Simulation summary

formula	space group	case	measured	functional	remark	result
monoclinic Cu<sub>2</sub>NiCo<sub>3</sub>	C2/m	-	-	PBE	-	ΔH<sub>f</sub> 0.13 eV/atom
Ta2NbIr	Fm-3m	Hf substituting for Nb, 1 in 8	-	PBEsol	-	DOS within ~0.4 eV of E<sub>F</sub> 0.532 states/eV per atom
orthorhombic Ni<sub>3</sub>Pd<sub>2</sub>PtSi<sub>3</sub>	Amm2	(010) face, slab thickness = 15.9 Å	-	PBE	-	workfunction 4.72 eV
hexagonal Hf<sub>3</sub>As<sub>2</sub>S<sub>3</sub>	P-62m	(10-10) face, slab thickness = 18.5 Å	-	PBE	-	workfunction 4.34 eV
trigonal PbGe<sub>2</sub>Si<sub>3</sub>C<sub>6</sub>	P31m	-	-	GFN1-xTB (tight binding)	-	V/N 12.4 A^3/atom
R8 Ge	-	Al<sub>Ge</sub> center (site 1 of 2), 1 out of 32	-	rSCAN	-	DOS within ~0.4 eV of E<sub>F</sub> 0.118 states/eV per atom
B2 CsI	-	(110) face, slab thickness = 12.7 Å	CsI (Pm-3m): ionisation energy = 6.45 eV (photoelectric threshold)	PBE0@PBE	-	ionisation energy 6.03 eV
trigonal Bi<sub>4</sub>P<sub>2</sub>Te<sub>5</sub>Se	P3m1	neutral V<sub>Te</sub> center (site 2 of 5), 36-site supercell, all Δμ = 0 relative to the elemental phases	-	PW91	-	formation energy 1.36 eV
Zn2SSe	P-4m2	-	-	rev-vdW-DF2	-	calculated largest gap near E<sub>F</sub> 1.366 eV; calculated gap between the highest occupied and lowest unoccupied levels 1.366 eV
PbSnS2	Amm2	(010) surface, 8.1 Å film	-	r2SCAN	-	electron affinity (EA) 3.95 eV
tetragonal Mn<sub>7</sub>VN<sub>2</sub>	P4/mmm	-	-	MACE-MPA-0 (machine-learned potential)	-	K<sub>0</sub> 150 GPa
monoclinic Nb<sub>3</sub>Zr<sub>2</sub>CN<sub>4</sub>	Cm	neutral Nb<sub>Zr</sub> center (next to 6 N), 30-site supercell, all Δμ = 0 relative to the elemental phases	-	vdW-DF2	doubtful: it includes the strain energy of another functional's geometry	formation energy 1.32 eV
monoclinic CsGeBr<sub>2</sub>Cl	Cm	-	-	LDA	doubtful	V/N 30.3 A^3/atom
Ga2TeSe	R3m	sheet, 3 layers	GaTe0.5Se0.5 (alloy, monoclinic, C2/m): band gap = 1.8 eV (nanostructure, photoluminescence)	PBE0@PBE	-	calculated minimum direct energy gap 1.785 eV
Sn2GeW3O15	Cm	-	-	PBEsol	-	effective mass of electrons 1.55 mₑ
anatase-type ZrO<sub>2</sub>	I4<sub>1</sub>/amd	(001) face, slab thickness = 16.2 Å	ZrO2 (monoclinic, P21/c): mean surface energy = 2.9 J/m² (surface enthalpy, hydrated surface, averaged over facets, calorimetry on nanoparticles)	PBE	-	surface energy σ 1.11 J/m^2
alpha-PbF<sub>2</sub>	-	-	formation enthalpy = -664 kJ/mol (orthorhombic)	PBEsol	-	ΔH<sub>f</sub> -2.37 eV/atom
C15b AuBe<sub>5</sub>	-	Si<sub>Be</sub> center (6-fold site), dopant: Si, 20%	-	PW91	-	DOS within ~0.4 eV of E<sub>F</sub> 0.270 states/eV per atom
hexagonal AlRhTh	P-62m	(10-10) face, slab thickness = 12.3 Å	-	r2SCAN	-	surface energy σ 1.54 J/m^2
monoclinic AlGa<sub>2</sub>InO<sub>6</sub>	Cm	-	-	WC	doubtful	directionally averaged hole effective mass (harmonic mean) 4.329 mₑ
tetragonal GaPO<sub>4</sub>	I-4	(100) face, slab thickness = 10.0 Å	bulk GaPO4 (P3121): band gap = 7.1 eV	HSE06@PBE	-	calculated E<sub>g</sub> 4.96 eV
trigonal Al<sub>2</sub>GaAs<sub>3</sub>	P3m1	In<sub>Ga</sub> center (site 2 of 2), 1 out of 8	-	PET-OMat-S (machine-learned potential)	-	substitution energy E<sub>sub</sub> 0.36 eV
orthorhombic Sr<sub>2</sub>LiGe<sub>3</sub>	Pnnm	neutral Li<sub>Ge</sub> center (4-fold site), supercell of 48 atoms	-	PBEsol	-	DOS within ~0.4 eV of E<sub>F</sub> 0.285 states/eV per atom
Cu	-	(111) face, slab thickness = 10.3 Å	-	PW91	-	DOS within ~0.2 eV of E<sub>F</sub> 0.305 states/eV per atom
RbCs	-	(010) thin film, ~13 Å thick, indexed on the ordered crystal's axes	-	PBEsol	-	DOS within ~0.2 eV of E<sub>F</sub> 1.055 states/eV per atom
MgGeO3	C2/m	(100) surface, 5.3 Å film	-	PBEsol	-	surface energy σ 0.87 J/m^2
rhombohedral BiAgS<sub>2</sub>	R-3m	neutral Bi<sub>Ag</sub> center, 28-site supercell, all Δμ = 0 relative to the elemental phases	-	PBE	-	formation energy 1.14 eV
graphite (C)	P6<sub>3</sub>/mmc	P<sub>C</sub> center (site 1 of 2), 1 out of 36	-	RPBE	doubtful: the moment doesn't fit the electron count, so bands are partly filled on this k-mesh	M<sub>tot</sub> per cell 0.656 Bohr magnetons; largest local spin magnetic moment μ<sub>spin</sub> 0.068 Bohr magnetons
monoclinic NbTaAsP	Pc	-	-	optB88-vdW	doubtful: it includes the strain energy of another functional's geometry	ΔH<sub>f</sub> -0.75 eV/atom
orthorhombic Al<sub>3</sub>Sc<sub>2</sub>GaN<sub>6</sub>	Amm2	C<sub>N</sub> center (site 3 of 6), dopant: C, 16.7%	-	PBEsol	-	lattice parameter along the a axis 4.322 Å; b lattice parameter 4.276 Å; c lattice constant 12.71 Å; ⟨d<sub>NN</sub>⟩ (dopant site, 6-fold coordination) 2.141 Å; change in average atomic volume 2.114 %
tetragonal InY<sub>3</sub>PN<sub>3</sub>	P4/mmm	-	-	r2SCAN	-	density 5.709 g/cm³; mean nearest-neighbour distance 2.458 Å; lattice parameter along the a axis 5.186 Å; c lattice constant 4.915 Å; avg. distance from N to its 6 NNs 2.548 Å; avg. distance from P to its 6 NNs 2.548 Å
orthorhombic Cu<sub>2</sub>CsI<sub>3</sub>	Cmcm	neutral V<sub>I</sub> center (4-fold site), supercell of 24 atoms	-	PBEsol+D3(BJ)-ATM	doubtful	M<sub>tot</sub> per cell 0.351 Bohr magnetons; largest local spin magnetic moment μ<sub>spin</sub> 0.023 Bohr magnetons